LaZn2Sb [P4/mmm] by DFT-r2SCAN => density of states within about 0.2 eV of the Fermi level 0.428 states/eV per atom, mean Fermi velocity 6.220 10⁵ m/s
In3AlSbN3 [Pmm2] by HSE12+SOC (remark: doubtful) => density of states within about 0.2 eV of the Fermi level 0.090 states/eV per atom
TaVTi4Ga2 [I4/mmm], (001) in-plane biaxial strain of -2% by r2SCAN+SOC => density of states within about 0.2 eV of the Fermi level 0.927 states/eV per atom, largest spin moment on one atom 1.834 μB, largest orbital moment on one atom, in size 0.017 μB
FeB [Cmcm], (001) in-plane biaxial strain of -1.2% by DFT-HSE06 => density of states within about 0.2 eV of the Fermi level 0.293 states/eV per atom, spin polarisation near the Fermi level -19.09 %, largest spin moment on one atom 2.764 μB [lab value: unstrained FeB (Pnma): ordered moment = 1.1 μB (for Fe, 4 K, magnetisation)]